First-principles data

With PET-OMAD-S (machine-learned potential), we obtain for Ca2Rh2Ag (space group Immm) (remark: without LO-TO splitting) a highest Γ-point phonon frequency of 235 cm^-1.
With HSE06, we obtain for Ag2GeS3 (space group Cc) (+1% biaxial strain in the (010) plane) a cell volume per atom of 22.8 Å^3/atom. In the lab, unstrained Ag2GeS3 (Cmc21) shows a volume of 22.06 Å³/atom (diffraction).
Calculations on Pd7Li (space group Fm-3m) with HISS+SOC yield a cell volume per atom of 14.6 Å^3/atom.
Calculations on L10 FePt (space group P4/mmm) (at 12 GPa) with HSE06 yield a calculated energy band gap of 0.00 eV.
Calculations on BaBe2P2 (space group I4/mmm) with PBEsol yield an elastic stiffness constant C44 of 50.05 GPa, a Hill-averaged Poisson ratio of 0.212, a longitudinal sound speed in the polycrystalline material of 5.824 km/s, a vt (polycrystal) of 3.521 km/s and a Debye temperature derived from elastic moduli of 447.0 K.
With LDA, we obtain for orthorhombic Cd2Zn2S3Se (space group #38) a harmonic average of the effective mass of holes over crystal directions of 0.253 m_e.
Calculations on YbNi2Si2 (space group I4/mmm) with N12 (remark: without LO-TO splitting) yield a highest Γ-point phonon frequency of 416 cm^-1.
With r2SCAN+rVV10, we obtain for VTe2 (space group R3m) a density of states N(E) averaged over approximately EF ± 0.2 eV of 0.198 states/eV per atom, an average Fermi velocity of 1.776 10⁵ m/s, a DOS spin polarization near EF of 76.12 % and a largest local spin magnetic moment μ_spin of 1.281 μB.